Simulation summary

Q: What does DFT-r2SCAN give for Ir3NiAu in P2/c (2 + 2 superlattice)?
A: The mean distance from Ni to its 12 nearest neighbours is 2.717 Å and the mean distance from Au to its 12 nearest neighbours is 2.747 Å.

Task: estimate the MACE-MPA-0 (machine-learned potential) result for rhombohedral TiTaRuCo3 in R3m, #160.
Answer: volume 13.4 Å³/atom

Q: What does DFT-r2SCAN give for orthorhombic tin antimonide in Pmma, #51 ((3+3) SL) (remark: doubtful: the k-mesh, or the interpolation on it, may be too coarse)?
A: The lattice constant a is 5.961 Å, the lattice constant b is 18.07 Å and the lattice constant c is 3.162 Å.

Task: estimate the DFT-r2SCAN result for rhombohedral Y4C2SeS in R3m, #160 ((1+1) SL) (remark: doubtful).
Answer: hole mass (harmonic mean over directions) 0.666 m_e

Q: What does DFT-PBEsol give for triclinic La2C2N4BrCl in P-1, #2 ((2+2) SL)?
A: The volume is 16.0 Å³/atom.

Q: What does DFT-PBEsol give for NbPd4 in I4/m?
A: The energy of formation is -0.38 eV/atom.

In the lab, Ta (P-421m) shows a volume of 18.44 Å³/atom (295 K, diffraction).
Task: estimate the DFT-PBEsol result for hcp tantalum in P63/mmc, #194.
Answer: volume 18.1 Å³/atom

Task: estimate the vdW-DF-C09 result for orthorhombic Ca2PdIrIn in Pmmm, #47 ((1+1) SL) (remark: doubtful: it includes the strain energy of another functional's geometry).
Answer: energy of formation -0.59 eV/atom

Task: estimate the DFT-PBEsol result for trigonal BiInAsP in P3m1, #156 ((3+3) SL).
Answer: theoretical band gap 0.00 eV

Q: What does PET-OMat-S (machine-learned potential) give for tetragonal Ti2MoCu in P4/mmm, #123?
A: The elastic constant C44 is 23.71 GPa, the Poisson's ratio (Hill average) is 0.378, the longitudinal speed of sound in a polycrystal is 5.205 km/s, the transverse speed of sound in a polycrystal is 2.308 km/s and the elastic Debye temperature is 312.5 K.

Q: What does mBJ give for tetragonal Li2TaNbFe2Sn2 in P-4m2, #115 ((1+1) SL)?
A: The theoretical band gap is 0.73 eV.

Task: estimate the DFT-r2SCAN result for orthorhombic TaTiNb4Mo6 in Cmmm, #65 ((2+2) SL).
Answer: density of states within about 0.4 eV of the Fermi level 0.871 states/eV per atom

Task: estimate the DFT-PBEsol result for LuVCo4 in F-43m (remark: doubtful).
Answer: net moment 0.26 μB/atom

Q: What does DFT-PBEsol give for columbite-type tin dioxide?
A: The median energy of the optical transitions is 8.173 eV.

Q: What does PET-OMat-S (machine-learned potential) give for Rb2ZrBr6 in Fm-3m?
A: The volume is 37.1 Å³/atom.

Q: What does DFT-PBEsol give for tetragonal Zr2Sc2Co3Ga in P4/mmm, #123 ((4+4) SL)?
A: The theoretical band gap is 0.00 eV.